DFT results

We ran EAM (force field) on PdPt₄Co₅ [P4/mmm] and found that its elastic stiffness c44 is 97.43 GPa. We ran PBE+D3(BJ) on NaSbSeTe [Pmn2₁] and found that its lattice constant a is 4.237 Å, its unit-cell parameter b is 12.44 Å, its lattice constant c is 4.246 Å, its density ρ is 5.214 g/cm3, its average nearest-neighbour interatomic distance is 2.771 Å and its average spacing between adjacent layers is 12.44 Å. When LiPbOI [C2/m] is calculated with DFT-PBE (remark: without LO-TO splitting), the top zone-centre optical mode is 569 1/cm. When the orthorhombic osmium diboride (100) surface (film 4.3 angstroms in thickness) is calculated with DFT-r2SCAN (remark: doubtful: it includes the strain energy of another functional's geometry), the surface energy σ is 2.84 J/m². When a neutral W-site vacancy (next to 5 S and 1 Se) in a sheet of MoW₂S₅Se (supercell size: 27 atoms) is calculated with DFT-PBE (remark: doubtful), the ionization potential is 5.54 eV. We ran DFT-PBEsol on As substituting for S (site 1 of 3) in wurtzstannite silver zinc tin sulfide (1 out of 16) and found that its calculated largest energy gap near the Fermi level is 0.226 eV and its calculated energy gap between occupied and unoccupied states is 0.000 eV. When N substituting for Ge in GeSi₅ [P2/m] (1 out of 4) is calculated with PET-OMat-S (machine-learned potential), the ΔE_sub is 0.86 eV. When cubic perovskite strontium hafnate is calculated with DFT-PBE, the mean atomic volume is 14.4 Å^3/atom. We ran PET-MAD-S 1.6 (machine-learned potential) on zinc-blende SiGe [F4̄3m] and found that its mean atomic volume is 21.4 Å^3/atom. We ran revTPSS on a neutral F-site vacancy (site 1 of 3) in InBF₄ (indium(I) tetrafluoroborate) [Pnma] (pure-element reservoirs, 24-atom supercell) (remark: doubtful: it includes the strain energy of another functional's geometry) and found that its defect formation enthalpy ΔHf is 5.78 eV. When the (010) surface of CdHgZnTe3 [Imm2] (6.9 Å film) is calculated with HSE06@PBE, the conduction band minimum below the vacuum level is 3.72 eV. We ran DFT-PBE on a neutral Ta-site vacancy in AlTaO₄ (aluminum tantalate) [P2/c] (pure-element reservoirs, 24-atom supercell) (remark: doubtful: it includes the strain energy of another functional's geometry) and found that its defect formation enthalpy ΔHf is 16.52 eV. We ran TPSS on MnV [Pm-3m] and found that its density of states within about 0.4 eV of the Fermi energy is 0.462 states/eV per atom. When SnCsI₂Cl [P4/mmm] is calculated with optB88-vdW, the transverse acoustic velocity vT in polycrystalline form is 1.470 km s⁻¹ and the θD from elastic constants is 137.8 K. When the AlGaN₂ (010) surface [Cm] (film 4.8 angstroms in thickness) is calculated with PBE+D3 (remark: doubtful: it includes the strain energy of another functional's geometry), the surface energy σ is 2.43 J/m². When SnCdSi₂O₇ [C2] is calculated with DFT-PBEsol, the hole effective mass (harmonic mean over directions) is 1.782 m0. Experiment gives InGaO3 (P63/mmc) a volume of 11.42 Å³/atom (diffraction). We ran DFT-PBE on InGaO₃ [R3c] and found that its mean atomic volume is 11.4 Å^3/atom. We ran WC on the Pb₂SSe (110) surface [P4/mmm] (film 9.0 angstroms in thickness) and found that its ionization potential is 4.34 eV. When neutral antisite Mo on the Nb sublattice in Al₁₀MoNb [R3̄] (supercell size: 48 atoms) is calculated with rev-vdW-DF2, the density of states within about 0.4 eV of the Fermi energy is 0.217 states/eV per atom. We ran r²SCAN+SOC on In substituting for Si (10-fold site) in TaTiSi₄ [F222] (1 out of 24) and found that its density of states within about 0.4 eV of the Fermi energy is 0.253 states/eV per atom. When a (112̄0) slab of MgGeN₂ (magnesium germanium nitride) [P3m1] (film 16.0 angstroms in thickness) is calculated with DFT-r2SCAN, the ionization potential is 4.76 eV. When the VHfSi₄ (010) surface [Amm2] (film 5.4 angstroms in thickness) is calculated with DFT-PBE, the surface energy σ is 1.80 J/m². When Al₃Cu₄Ru₃ [Pm] is calculated with DFT-r2SCAN, the lattice constant a is 4.898 Å, the unit-cell parameter b is 4.152 Å, the lattice constant c is 6.517 Å and the β (conventional cell) is 104.2 degrees. When a (110) slab of VB (vanadium monoboride) [Fm3̄m] (film 10.6 angstroms in thickness) is calculated with DFT (LDA), the density of states within about 0.2 eV of the Fermi energy is 0.710 states/eV per atom.